Computed values

MgZn3Se2Te2 [P3m1], -3.6% biaxial strain in the (0001) plane; PBEsol (remark: without LO-TO splitting); ω_max(Γ) 322 cm-1
Mg₂HgZn₂Te₅ [R3m], +4.5% shear strain between [0001] and [11-20]; PBEsol (remark: without LO-TO splitting); ω_max(Γ) 280 cm-1
K2PbHfTe4 [P2/m], at 1.5 GPa; r2SCAN (remark: without LO-TO splitting); ω_max(Γ) 167 cm-1
BeMg₂Zn₂Te₅ [R3m], +2.4% uniaxial strain along [1-100]; PBEsol (remark: without LO-TO splitting); ω_max(Γ) 469 cm-1
Ag₃LuBr₆ [R3], on the lattice of Na3LuBr6; r2SCAN (remark: without LO-TO splitting); ω_max(Γ) 165 cm-1
SiO2 [P6322], +0.8% uniaxial strain along [0001]; HSE06 (remark: without LO-TO splitting); ω_max(Γ) 1252 cm-1; vs experiment: unstrained SiO2 (P42/mnm): highest zone-centre phonon = 966.2 cm⁻¹ (Raman)
Sc₂SiTe [R3̄m]; HSE06 (remark: without LO-TO splitting); ω_max(Γ) 318 cm-1
CdHg₄Se₃Te₂ [Imm2]; PBEsol (remark: without LO-TO splitting); ω_max(Γ) 169 cm-1
InGa₂AlO₆ [R3̄], at 10 GPa; PBEsol (remark: without LO-TO splitting); ω_max(Γ) 726 cm-1
CoAuAg₂ [R3m], on the lattice of PtAuAg2; PBEsol (remark: without LO-TO splitting); ω_max(Γ) 194 cm-1
SnSi₂O₆ [Ima2]; PBEsol (remark: without LO-TO splitting); ω_max(Γ) 1142 cm-1
Ga₃AlAs₃Sb [R3m]; r2SCAN (remark: without LO-TO splitting); ω_max(Γ) 341 cm-1
CaPtGeSi₂ [I4mm], on the lattice of CaNiGeSi2; PET-OMat-S (machine-learned potential) (remark: without LO-TO splitting); ω_max(Γ) 390 cm-1
B₄N₂PAs [P3m1], +2.25% shear strain between [11-20] and [0001]; PET-MAD-S 1.6 (machine-learned potential) (remark: without LO-TO splitting); ω_max(Γ) 1007 cm-1
KLi2F3 [I4/mmm]; r2SCAN (remark: without LO-TO splitting); ω_max(Γ) 506 cm-1
In3P2As [P63mc]; GFN1-xTB (tight binding) (remark: without LO-TO splitting); ω_max(Γ) 349 cm-1